First-principles data

formula	space group	system	theory	remark	result	measured
intermetallic TaPt3	Fm-3m	-	r2SCAN+SOC	-	volume 16 Å³/atom	TaPt3 (Pmmn): volume 15.39 Å³/atom (diffraction)
potassium neptunium telluride KNp2Te6	Immm	-	DFT (LDA)	-	density of states within about 0.2 eV of the Fermi level 2.265 states/eV per atom; spin polarisation near the Fermi level 93.37 %	-
ThSi2-type BaGe2	I41/amd	-	MACE-MPA-0 (machine-learned potential)	-	volume 29 Å³/atom	volume 27.93 Å³/atom (diffraction)
Heusler TiCo2Al	Fm-3m	-	DFT (LDA)	-	net magnetic moment 0.1 μB/atom	saturation moment per atom 0.185 μB (L2_1 Heusler)
Cd2Zn3SeSTe3	Cm	-	PET-MAD-S 1.6 (machine-learned potential)	-	energy relative to the Cm order with 67% unlike pairs -9.211 meV/atom	-
intermetallic TaCoNi2	P4/mmm	-	DFT-r2SCAN	-	lattice constant a 3.565 Å; lattice constant c 3.734 Å; density 12.50 g/cm³; mean distance to the nearest neighbour 2.521 Å	-
intermetallic Ta2Re	I4/mmm	at the lattice parameters of Ta2Cr	DFT-r2SCAN	-	elastic constant C13 226.3 GPa; elastic constant C33 482.6 GPa; elastic constant C44 162.9 GPa; Poisson's ratio (Hill average) 0.294; longitudinal speed of sound in a polycrystal 5.296 km/s; transverse speed of sound in a polycrystal 2.861 km/s	-
Al3BN4	Imm2	-	HLE17	-	calculated smallest direct gap 3.432 eV	-
barium cobalt zinc selenide Ba2CoZnSe6	Fm-3m	-	SOGGA11	-	spin polarisation near the Fermi level -33.47 %; largest spin moment on one atom 0.808 μB	-
intermetallic CoRh3Cu4Al8	Imm2	+1.5% (001) biaxial strain, out-of-plane dimension fixed	DFT-r2SCAN	doubtful	energy relative to the unstrained cell 7.306 meV/atom	-
potassium lithium manganese chloride KLiMnCl6	P312	-	HISS	-	calculated band gap 2.8 eV	-
Mg4Pb3S6Se	R3m	-	SevenNet-0 (machine-learned potential)	without LO-TO splitting	highest zone-center phonon frequency 319 cm-1	-
tungsten germanide WGe	P4/nmm	-	r2SCAN-L	-	formation energy 0.2 eV/atom	-
C4H6Cl10Ge4	P-1	under uniaxial strain of -1% in the [010] direction	HISS	-	calculated smallest direct gap 6.011 eV	-
intermetallic Co4FePtNi12	P-1	-	DFT-HSE06	-	net magnetic moment 1.2 μB/atom	-
V2Se3Te	P-6m2	-	r2SCAN+rVV10	-	net magnetic moment 0.3 μB/atom	-
LiNbO2	P63/mmc	-3% uniaxial strain along [1-100]	DFT-HSE06	-	calculated band gap 2.2 eV	-
Ba3V2O7	I4/mmm	-	DFT-PBEsol	doubtful	formation energy -2.8 eV/atom	-
rubidium aluminum fluoride Rb3AlF6	I4/mmm	at the lattice parameters of Cs3AlF6	r2SCAN0	-	calculated band gap 8.2 eV	-
calcium iron nitride Ca3FeN3	Cmcm	-	DFT-PBEsol	-	calculated band gap 0.0 eV	-
rock-salt ScP	Fm-3m	-	TPSS	-	density of states within about 0.2 eV of the Fermi level 0.123 states/eV per atom	-
intermetallic Ti2TaAl	P4/mmm	-	MACE-MPA-0 (machine-learned potential)	-	elastic constant C44 90.44 GPa; Poisson's ratio (Hill average) 0.370	-
vanadium nickel arsenide VNiAs	Pnma	-	rMS-RPBEl	doubtful: it includes the strain energy of another functional's geometry	formation energy -0.5 eV/atom	-
FeAu3F7	Cmmm	-	DFT-r2SCAN	-	density of states within about 0.4 eV of the Fermi level 0.307 states/eV per atom; spin polarisation near the Fermi level -4.58 %; largest spin moment on one atom 4.271 μB	-